Sc3AlN4 (I4/mmm) (-0.5% biaxial strain parallel to (001)) was studied in r²SCAN (remark: without LO-TO splitting), where its highest zone-center phonon equals 604 cm⁻¹.
Within PBEsol, TaNbN2 (P-6) (-2.4% biaxial strain in the (0001) plane) is found to have a lattice constant a of 5.066 Å, a lattice constant c of 5.866 Å, a density of 11.53 g/cm³, a mean distance to the nearest neighbour of 2.048 Å, a shortest distance from Ta to its first shell of neighbours of 2.003 Å and a longest distance from Ta to its first shell of neighbours of 2.133 Å.
Within r²SCAN, Ta2I2F11 (C2) is found to have a density of states within about 0.4 eV of the Fermi level of 0.154 states/eV per atom.
Within PBEsol, InGa2As3 (I-4m2) (+2.4% biaxial strain parallel to (001)) is found to have an energy relative to the unstrained cell of 7.982 meV/atom and a mean in-plane stress, positive in tension of 2.129 GPa.
GaAlAsSb (P3m1) was studied in HSE06@PBE, where its computed smallest direct gap equals 0.868 eV.
Ga2NSb (Cm) was studied in r²SCAN, where its density of states within about 0.4 eV of the Fermi level equals 0.163 states/eV per atom.
In the lab, Co (Fm-3m) shows a volume of 11.13 Å³/atom (diffraction). β-Co was studied in LDA, where its volume equals 10.1 Å³ per atom.
Within PBE, SnSiC2 (P-4m2) (+0.8% biaxial strain parallel to (001)) is found to have an energy relative to the unstrained cell of 1.523 meV/atom and a mean in-plane stress, positive in tension of 2.353 GPa.
Within rev-vdW-DF2, Na3HF2 (C2/m) (+1.6% axial strain along [100] at fixed cross-section) is found to have a computed band gap of 4.13 eV.
Y3Sc4InN8 (Pm) (under 6 GPa pressure) was studied in LAK, where its computed band gap equals 1.06 eV.
SnWO5 (Cm) (under 2.5 GPa pressure) was studied in PBEsol (remark: doubtful), where its hole mass (harmonic mean over directions) equals 5.332 m_e.
B3N2P (Imm2) (-1.6% uniaxial strain along [100]) was studied in mBJ, where its electron effective mass equals 0.36 electron masses.
As measured, AgCl (rock salt, Fm-3m) has a bulk modulus of 44.17 GPa (single crystal, from stiffness constants). Within PBEsol, AgCl (F-43m) is found to have a bulk modulus of 39 GPa.
Within CHGNet 0.3.0 (machine-learned potential), HfZrTi2O8 (C2/m) (-2.25% axial strain along [001] at fixed cross-section) is found to have an energy relative to the unstrained cell of 5.199 meV/atom and a uniaxial stress, positive in tension of -6.188 GPa.
LaYAl2O6 (Imm2) was studied in r²SCAN, where its lowest optical phonon at the zone centre (negative if imaginary) equals 28.62 cm⁻¹, its mean electronic relative permittivity equals 4.150 and its long-wavelength refractive index (mean over directions) equals 2.037.
Within PET-MAD-S 1.6 (machine-learned potential), HfTi3Si4 (Pm) is found to have a volume of 15.4 Å³ per atom.